| Compound | Space group | System | Functional | Remark | Result | expt. |
|---|---|---|---|---|---|---|
| Mo3Cr2 | P4/mmm, tetragonal | - | DFT-r2SCAN | - | heat of formation 0.18 eV/atom | - |
| K2SrZn2Se3S | P1, triclinic | P1 ordering, 41% unlike pairs | SevenNet-0 (machine-learned potential) | - | heat of formation -1.22 eV/atom | - |
| Zr4NbN4 | I4/m | - | vdW-DF3-opt2 | doubtful: it includes the strain energy of another functional's geometry | heat of formation -1.73 eV/atom | - |
| CoSnF6 | I4/m, tetragonal | FM state | DFT-r2SCAN | doubtful: the run may have ended in a false, metastable or unconverged electronic or spin state | heat of formation -2.48 eV/atom | - |
| MnGe3SSe3 | Cm, monoclinic | - | DFT-r2SCAN | not the ground state | electron effective mass m* 0.21 m₀ | - |
| NiAu2 | Cmmm, orthorhombic | atomic ordering with Cmmm symmetry | DFT-PBEsol | doubtful: it relaxed to a cell whose proportions differ from the given one's by over 8% | reflectance at 589 nm 60.54 %; real refractive index (589 nm) 2.733; k (589 nm) 3.710; real refractive index (193 nm) 1.507; k (193 nm) 1.598 | - |
| Pd3Sb2Sn3 | R-3m, rhombohedral | - | DFT-PBEsol | - | density of states within about 0.2 eV of the Fermi energy 0.493 states/eV per atom | - |
| 4H-Ge | P63/mmc, hexagonal | - | DFT-PBEsol | - | atomic volume 22.8 Å3/atom | Ge (Fd-3m): volume = 22.64 Å³/atom (298 K, diffraction) |